Simulation summary

According to hybrid DFT (HSE06), a (001)-cut slab of Fe2Pd8Au (thickness t ≈ 12 Å (ordered-cell indices), Cu substitution at the outermost Pd sites) (remark: doubtful: the cells may be in different spin or electronic states, so their differences needn't come from the stated change) has a net magnetic moment μ of 0.79 μB/atom.
According to DFT (r2SCAN), the FeCoPt (11-20) surface in #187 (6.1 Å slab) has a net magnetic moment μ of 1.82 μB/atom.
At the SCAN+rVV10 level, orthorhombic CuGeO3 (remark: not the ground state) shows a net magnetic moment μ of 0.20 μB/atom.
At the DFT (PBEsol) level, Mn2Pt6Ni in Fmmm (remark: not the ground state) shows a net magnetic moment μ of 0.92 μB/atom.
At the mBEEF level, Ti3RhCo8 in #10 (remark: doubtful) shows a net magnetic moment μ of 0.71 μB/atom.
According to DFT (PBEsol), the (11-20) surface of CoCu6Al in R-3m (8.0 Å film) has a net magnetic moment μ of 0.20 μB/atom.
According to WC, the TiMnRuAl (110) surface in #216 (4.2 Å slab) (remark: doubtful) has a net magnetic moment μ of 0.67 μB/atom.
At the optPBE-vdW level, the (110) surface of TaRhCoZn in F-43m (6.4 Å film) shows a net magnetic moment μ of 0.00 μB/atom.
According to DFT (PBEsol), the (100) surface of MnAuO3 in P21/m (4.4 Å film) (remark: not the ground state) has a net magnetic moment μ of 0.80 μB/atom.
At the hybrid DFT (HSE06) level, the CoPtCu4 (11-20) surface in #164 (7.8 Å slab) shows a net magnetic moment μ of 0.34 μB/atom.
According to rVV10, UO2Br in #63 has a net magnetic moment μ of 0.25 μB/atom.
At the DFT (PBEsol) level, Mn2FeGa in #225 shows a net magnetic moment μ of 1.76 μB/atom. In the lab, Mn2FeGa (tetragonal Heusler (D0_22-type), I4/mmm) shows a saturation moment per atom of 0.1775 μB (5 K, magnetometry).
According to DFT (r2SCAN), the Pt3Ni (100) surface in #139 (5.7 Å slab) has a net magnetic moment μ of 0.46 μB/atom.
According to DFT (r2SCAN), the (100) surface of MnGa3 in P42/mnm (9.2 Å film) has a net magnetic moment μ of 0.66 μB/atom.
At the DFT (LDA) level, AgAuCu2F12 in #5 shows a net magnetic moment μ of 0.00 μB/atom.
At the DFT (r2SCAN) level, Zr2V3IrGa2 in #44 (remark: doubtful) shows a net magnetic moment μ of 0.12 μB/atom.